## Al3GaAs4 in P3m1
DFT-PBE results
calculated band gap: 0.98 eV
experimental value: Ga0.25Al0.75As (alloy, F-43m): band gap = 2.0 eV (300 K, indirect, Schottky barrier photoresponse)

## TiTaAl4 in Amm2, (010) surface, 5.8 Å film
DFT-PBE results
remark: doubtful: it includes the strain energy of another functional's geometry
surface energy: 1.78 J/m²

## (100)-oriented zirconium titanate surface in No. 119, 7.7 Å film
DFT-PBE results
remark: doubtful: it includes the strain energy of another functional's geometry
surface energy: 0.57 J/m²

## Sn₄S₅Te₂Se in No. 8
DFT-PBEsol results
density of states within about 0.4 eV of the Fermi level: 0.187 states/eV per atom

## PdScSb, (110)-cut slab, about 9 Å thick (on the ordered crystal's own axes)
DFT-PBE results
ionization energy: 3.79 eV

## (110)-oriented SnAgNi₂ surface in No. 225, 8.6 Å film
DFT-PBEsol results
mean distance to the nearest neighbour: 2.593 Å
distance between the film's outermost nuclei: 6.996 Å
shortest distance between two atoms: 2.560 Å

## GeSi₂C₂Sn in No. 156
DFT (LDA) results
density of states within about 0.4 eV of the Fermi level: 0.130 states/eV per atom

## (112̄0)-oriented Fe₂SeTe surface in No. 187, 8.0 Å film
WC results
magnetic moment: 1.77 μB per atom

## Ta₂W₂S₃TeSe₄ in No. 156
MACE-MPA-0 (machine-learned potential) results
remark: doubtful: it includes the strain energy of another functional's geometry
energy of mixing from W2Ta2S3Se5 and W2Ta2S3Te5 in the P3m1 structure: 12.40 meV/atom

## tungsten disulfide in No. 194, free-standing 2D crystal, 1 layer
HSE06@PBE results
ionization energy: 5.87 eV
experimental value: WS2 (R3m): ionisation energy = 5.74 eV (film, 1 layer)

## (010)-oriented PbSi₂Ge₃ surface in No. 44, 12.2 Å film
DFT-PBE results
remark: doubtful: it includes the strain energy of another functional's geometry
surface energy: 0.91 J/m²

## Pt₂Sn₂S₃Se₃Te₂ in No. 6
DFT-PBE results
remark: doubtful: it includes the strain energy of another functional's geometry
energy of mixing from Pt4S3Se3Te2 and Sn4S3Se3Te2 in the Pm structure: -30.32 meV/atom